{"formula": "zirconium ditelluride", "sg": "R3̄m", "experimental value": "ZrTe2 (P-3m1): formation enthalpy = -294.1 kJ/mol (powder, 298.15 K, fluorine combustion calorimetry)", "xc": "DFT (r2SCAN)", "remark": "doubtful: it includes the strain energy of another functional's geometry", "formation energy [eV/atom]": -1.06}
{"formula": "V₂TiHfGe₂", "sg": "Cmcm", "xc": "DFT-PBEsol", "formation energy [eV/atom]": -0.63}
{"formula": "CrCa₂As₃", "sg": "P1̄", "xc": "MACE-MPA-0 (machine-learned potential)", "formation energy [eV/atom]": -0.68}
{"formula": "AlPdNiSrSi", "sg": "Pma2", "xc": "MACE-MPA-0 (machine-learned potential)", "formation energy [eV/atom]": -0.63}
{"formula": "Ca₃AsBrCl₂", "sg": "P4/mmm", "xc": "hybrid DFT (HSE06)", "formation energy [eV/atom]": -2.09}
{"formula": "Pt2NiAuAl6", "sg": "P3m1", "xc": "DFT (r2SCAN)", "formation energy [eV/atom]": -0.80}
{"formula": "HfAgScS₄", "sg": "Imma", "xc": "DFT-PBEsol", "formation energy [eV/atom]": -1.44}
{"formula": "Zr2TeSe", "sg": "P-6m2", "xc": "DFT (r2SCAN)", "formation energy [eV/atom]": -1.19}